AlFe [Imma, no. 74], under biaxial strain of +2% in the (001) plane
functional: HSE06 hybrid DFT
remark: doubtful: it relaxed to a cell whose proportions differ from the given one's by over 8%
V/N: 13.6 Å³/atom
measured: unstrained AlFe (Pm-3m): volume = 12.32 Å³/atom (diffraction)

SnZn₂Ti [P4/mmm, no. 123]
functional: r2SCAN meta-GGA
V/N: 16.6 Å³/atom

Al₆Pt₄RhCu [I4/mmm, no. 139]
functional: r2SCAN meta-GGA
V/N: 14.2 Å³/atom

La2Co4Si3Ge [Amm2]
functional: SevenNet-l3i5 (machine-learned potential)
V/N: 16.4 Å³/atom

NiCN2 [R-3m], -4.5% biaxial strain in the (0001) plane
functional: DFT (PBEsol)
V/N: 8.7 Å³/atom
measured: unstrained NiCN2 (P63/mmc): volume = 9.98 Å³/atom (293 K, diffraction)

Al₂Cd₂Se₅ [P3̄m1, no. 164]
functional: SevenNet-l3i5+D3(BJ) (machine-learned potential)
V/N: 24.3 Å³/atom

rhombohedral FeLaO₃ [R3̄c, no. 167], under biaxial strain of +1.2% in the (0001) plane
functional: MACE-MPA-0 (machine-learned potential)
V/N: 12.7 Å³/atom
measured: unstrained FeLaO3 (Pnma): volume = 12.14 Å³/atom (275 K, diffraction)

RuSrBa₂O₆ [I4/m, no. 87], under biaxial strain of -1% in the (001) plane
functional: DFT (PBEsol)
remark: not the ground state
V/N: 15.0 Å³/atom